First-principles data

- WIrO₄ (tungsten iridium oxide) (space group No. 65): PET-OMat-S (machine-learned potential) (remark: doubtful: it relaxed to a cell whose proportions differ from the given one's by over 8%) Voigt–Reuss–Hill shear modulus 90.02 GPa, Young's modulus E in the Hill approximation 240.5 GPa, Poisson's ratio (Hill) 0.336, vL (polycrystal) 5.873 km/s, transverse wave speed cT in a polycrystalline solid 2.920 km/s, θD from elastic constants 431.8 K
- Rb2PdC2 (space group P-3m1): LDA Voigt–Reuss–Hill shear modulus 16.23 GPa, Young's modulus E in the Hill approximation 42.96 GPa, elastic stiffness coefficient c11 41.13 GPa, elastic stiffness coefficient c12 22.20 GPa, elastic stiffness coefficient c13 12.28 GPa
- Zn₃S₂Te (space group No. 156): LDA Voigt–Reuss–Hill shear modulus 31.83 GPa, Young's modulus E in the Hill approximation 83.07 GPa, elastic stiffness coefficient c11 120.2 GPa, elastic stiffness coefficient c12 47.15 GPa, elastic stiffness coefficient c13 42.22 GPa
- InGa₃Al₂N₆ (indium gallium aluminum nitride) (space group No. 8): PET-OMat-S (machine-learned potential) Voigt–Reuss–Hill shear modulus 98.99 GPa, Young's modulus E in the Hill approximation 247.3 GPa, Poisson's ratio (Hill) 0.249, HV (empirical estimate) 14.95 GPa, vL (polycrystal) 7.460 km/s, transverse wave speed cT in a polycrystalline solid 4.311 km/s
- Pb₃C₂Ge (space group No. 156): PET-OMat-S (machine-learned potential) Voigt–Reuss–Hill shear modulus 18.45 GPa, Young's modulus E in the Hill approximation 49.60 GPa, elastic stiffness coefficient c11 78.09 GPa, elastic stiffness coefficient c12 30.87 GPa, elastic stiffness coefficient c13 46.25 GPa, elastic stiffness coefficient c33 76.88 GPa
- intermetallic MnFeCoNi (space group No. 25): MACE-MPA-0 (machine-learned potential) Voigt–Reuss–Hill shear modulus 72.13 GPa, Young's modulus E in the Hill approximation 182.4 GPa; vs experimental value: MnFeCoNi (Fm-3m): shear modulus = 77 GPa (polycrystal)
- hexagonal-diamond Ge (space group No. 194): GFN1-xTB (tight binding) Voigt–Reuss–Hill shear modulus 30.99 GPa, Young's modulus E in the Hill approximation 80.99 GPa, elastic stiffness coefficient c11 114.8 GPa, elastic stiffness coefficient c12 54.82 GPa, elastic stiffness coefficient c13 40.30 GPa, elastic stiffness coefficient c33 128.2 GPa; vs experimental value: Ge (Fd-3m): shear modulus = 56.4 GPa (treated as isotropic solid), Young's modulus = 131.1 GPa (298 K)
- SnPtCo2O4 (space group C2/m): PET-OMAD-S (machine-learned potential) Voigt–Reuss–Hill shear modulus 91.87 GPa, Young's modulus E in the Hill approximation 240.0 GPa
- rock salt YP: MACE-MPA-0 (machine-learned potential) Voigt–Reuss–Hill shear modulus 62.24 GPa, Young's modulus E in the Hill approximation 152.8 GPa, elastic stiffness coefficient c11 215.3 GPa, elastic stiffness coefficient c12 32.48 GPa, elastic stiffness coefficient c44 47.90 GPa
- KBiHf₂O₆ (potassium bismuth hafnium oxide) (space group No. 123): SevenNet-0 (machine-learned potential) Voigt–Reuss–Hill shear modulus 78.17 GPa, Young's modulus E in the Hill approximation 202.6 GPa, elastic stiffness coefficient c11 291.2 GPa, elastic stiffness coefficient c12 87.75 GPa, elastic stiffness coefficient c13 102.7 GPa, elastic stiffness coefficient c33 324.3 GPa
- intermetallic WMoRu₂Co₄ (space group No. 38): PET-OMat-S (machine-learned potential) Voigt–Reuss–Hill shear modulus 131.7 GPa, Young's modulus E in the Hill approximation 337.1 GPa, Poisson's ratio (Hill) 0.280, vL (polycrystal) 5.998 km/s, transverse wave speed cT in a polycrystalline solid 3.318 km/s, θD from elastic constants 474.8 K
- Ir2Cu (space group I4/mmm): MACE-MPA-0 (machine-learned potential) Voigt–Reuss–Hill shear modulus 117.0 GPa, Young's modulus E in the Hill approximation 302.8 GPa, elastic stiffness coefficient c11 510.4 GPa, elastic stiffness coefficient c12 128.3 GPa, elastic stiffness coefficient c13 187.5 GPa, elastic stiffness coefficient c33 263.9 GPa
- AlGaN2 (space group R-3m), on the lattice of ScGaN2: PET-OMAD-S+D3(BJ) (machine-learned potential) Voigt–Reuss–Hill shear modulus 69.18 GPa, Young's modulus E in the Hill approximation 176.2 GPa, elastic stiffness coefficient c11 329.1 GPa, elastic stiffness coefficient c12 43.26 GPa, elastic stiffness coefficient c13 5.55 GPa, elastic stiffness coefficient c33 402.6 GPa
- ordered In₀.₅Ga₀.₅N (space group No. 156): MACE-MPA-0 (machine-learned potential) Voigt–Reuss–Hill shear modulus 62.04 GPa, Young's modulus E in the Hill approximation 158.2 GPa, elastic stiffness coefficient c11 191.8 GPa, elastic stiffness coefficient c12 70.99 GPa, elastic stiffness coefficient c13 65.05 GPa, elastic stiffness coefficient c33 278.9 GPa
- BaCaNb₂O₆ (barium calcium niobium oxide) (space group No. 123): MACE-MPA-0 (machine-learned potential) Voigt–Reuss–Hill shear modulus 63.39 GPa, Young's modulus E in the Hill approximation 169.1 GPa, elastic stiffness coefficient c11 321.0 GPa, elastic stiffness coefficient c12 102.2 GPa, elastic stiffness coefficient c13 90.31 GPa, elastic stiffness coefficient c33 321.2 GPa
- ordered Si₀.₅Sn₀.₅ (space group No. 164): GFN1-xTB (tight binding) Voigt–Reuss–Hill shear modulus 16.49 GPa, Young's modulus E in the Hill approximation 45.03 GPa, elastic stiffness coefficient c11 74.67 GPa, elastic stiffness coefficient c12 39.38 GPa, elastic stiffness coefficient c13 41.24 GPa, elastic stiffness coefficient c33 120.0 GPa
- zinc-blende GaSb (space group F-43m), on the lattice of GaBi: LDA Voigt–Reuss–Hill shear modulus 29.84 GPa, Young's modulus E in the Hill approximation 69.25 GPa, elastic stiffness coefficient c11 64.28 GPa, elastic stiffness coefficient c12 18.84 GPa, elastic stiffness coefficient c44 35.81 GPa, Poisson's ratio (Hill) 0.160; vs experimental value: unstrained GaSb (F-43m): shear modulus = 34.2 GPa (isotropic average of measured elastic constants); unstrained GaSb (cubic, F-43m): C12 = 40.33 GPa (single crystal, 298 K), C44 = 43.3 GPa (298 K); unstrained GaSb (sphalerite, F-43m): Young's modulus = 76 GPa, Poisson's ratio = 0.3; unstrained GaSb (zincblende, F-43m): C11 = 88.42 GPa (298 K)
- YSc₂N₃ (yttrium scandium nitride) (space group No. 164): LDA (remark: doubtful) Voigt–Reuss–Hill shear modulus 150.9 GPa, Young's modulus E in the Hill approximation 364.3 GPa, elastic stiffness coefficient c11 402.9 GPa, elastic stiffness coefficient c12 107.1 GPa, elastic stiffness coefficient c13 107.2 GPa, elastic stiffness coefficient c33 417.7 GPa
- cubic CsPbCl₃: PET-OMat-S (machine-learned potential) Voigt–Reuss–Hill shear modulus 9.41 GPa, Young's modulus E in the Hill approximation 24.69 GPa, elastic stiffness coefficient c11 49.09 GPa, elastic stiffness coefficient c12 8.33 GPa, elastic stiffness coefficient c44 5.27 GPa, Poisson's ratio (Hill) 0.312; vs experimental value: shear modulus = 5.67 GPa (cubic perovskite, 323 K, Hill average of single-crystal constants, pulse ultrasonic elastic constants), C44 = 5.04 GPa (by ultrasound), Poisson's ratio = 0.373 (cubic perovskite, single crystal, 323 K, isotropic Hill average from single-crystal elastic constants, ultrasonic pulse)
- BaI₂ (barium iodide) (space group No. 189): PET-OMAD-S (machine-learned potential) Voigt–Reuss–Hill shear modulus 9.26 GPa, Young's modulus E in the Hill approximation 24.59 GPa, elastic stiffness coefficient c11 35.97 GPa, elastic stiffness coefficient c12 20.73 GPa, elastic stiffness coefficient c13 17.71 GPa, elastic stiffness coefficient c33 30.30 GPa
- hexagonal diamond Si (space group P63/mmc): LDA Voigt–Reuss–Hill shear modulus 64.72 GPa, Young's modulus E in the Hill approximation 158.8 GPa, elastic stiffness coefficient c11 194.8 GPa, elastic stiffness coefficient c12 54.44 GPa, elastic stiffness coefficient c13 37.60 GPa; vs experimental value: Si (Fd-3m): shear modulus = 67 GPa (polycrystal, 298 K), Young's modulus = 169 GPa (single crystal, bulk crystal)
- LuSc₂F₉ (lutetium scandium fluoride) (space group No. 65): PBEsol Voigt–Reuss–Hill shear modulus 39.30 GPa, Young's modulus E in the Hill approximation 103.2 GPa, Poisson's ratio (Hill) 0.312, vL (polycrystal) 6.420 km/s, transverse wave speed cT in a polycrystalline solid 3.355 km/s
- NaHgSb (sodium mercury antimonide) (space group No. 194): PBEsol (remark: doubtful) Voigt–Reuss–Hill shear modulus 13.14 GPa, Young's modulus E in the Hill approximation 33.98 GPa, elastic stiffness coefficient c11 92.39 GPa, elastic stiffness coefficient c12 48.03 GPa, elastic stiffness coefficient c13 8.88 GPa, elastic stiffness coefficient c33 19.03 GPa
- TaNb₂C₃ (tantalum niobium carbide) (space group No. 38): SevenNet-l3i5 (machine-learned potential) Voigt–Reuss–Hill shear modulus 140.5 GPa, Young's modulus E in the Hill approximation 364.9 GPa
- CaSnPbCl6 (space group P312): PET-OMat-S (machine-learned potential) Voigt–Reuss–Hill shear modulus 10.88 GPa, Young's modulus E in the Hill approximation 28.93 GPa, elastic stiffness coefficient c11 43.77 GPa, elastic stiffness coefficient c12 25.31 GPa, elastic stiffness coefficient c13 22.14 GPa, elastic stiffness coefficient c33 32.06 GPa
- HfGeO₄ (space group No. 30): MACE-MPA-0 (machine-learned potential) (remark: doubtful: it relaxed to a cell whose proportions differ from the given one's by over 8%) Voigt–Reuss–Hill shear modulus 79.10 GPa, Young's modulus E in the Hill approximation 212.9 GPa, Poisson's ratio (Hill) 0.346, vL (polycrystal) 6.323 km/s, transverse wave speed cT in a polycrystalline solid 3.071 km/s, θD from elastic constants 470.7 K
- intermetallic Ni₂WSn (space group No. 225): SevenNet-l3i5 (machine-learned potential) Voigt–Reuss–Hill shear modulus 40.15 GPa, Young's modulus E in the Hill approximation 113.1 GPa, elastic stiffness coefficient c11 229.3 GPa, elastic stiffness coefficient c12 193.1 GPa, elastic stiffness coefficient c44 67.83 GPa, Poisson's ratio (Hill) 0.408
- ordered Ga₀.₇₅Al₀.₂₅N (space group No. 156): PBE Voigt–Reuss–Hill shear modulus 108.3 GPa, Young's modulus E in the Hill approximation 269.8 GPa, elastic stiffness coefficient c11 335.9 GPa, elastic stiffness coefficient c12 115.5 GPa, elastic stiffness coefficient c13 82.28 GPa
- Mg₃Cd₄O₇ (magnesium cadmium oxide) (space group No. 160): MACE-MPA-0 (machine-learned potential) Voigt–Reuss–Hill shear modulus 24.45 GPa, Young's modulus E in the Hill approximation 67.31 GPa, elastic stiffness coefficient c11 127.8 GPa, elastic stiffness coefficient c12 61.92 GPa, elastic stiffness coefficient c13 66.49 GPa, elastic stiffness coefficient c33 184.9 GPa
- ordered Sn₀.₈Si₀.₂Se₂ (space group No. 164): MACE-MPA-0+D3(BJ) (machine-learned potential) Voigt–Reuss–Hill shear modulus 16.40 GPa, Young's modulus E in the Hill approximation 41.37 GPa, elastic stiffness coefficient c11 94.84 GPa, elastic stiffness coefficient c12 32.82 GPa, elastic stiffness coefficient c13 9.21 GPa, elastic stiffness coefficient c33 26.48 GPa
- B3 MgO: PBEsol Voigt–Reuss–Hill shear modulus 46.22 GPa, Young's modulus E in the Hill approximation 123.1 GPa, elastic stiffness coefficient c11 147.9 GPa, elastic stiffness coefficient c12 108.9 GPa, elastic stiffness coefficient c44 81.32 GPa; vs experimental value: MgO (cubic, Fm-3m): Young's modulus = 320 GPa; MgO (periclase, Fm-3m): shear modulus = 130.8 GPa (298 K)
- InAl₂As₂P (space group No. 156): r2SCAN Voigt–Reuss–Hill shear modulus 40.59 GPa, Young's modulus E in the Hill approximation 102.8 GPa, elastic stiffness coefficient c11 135.1 GPa, elastic stiffness coefficient c12 46.29 GPa, elastic stiffness coefficient c13 37.62 GPa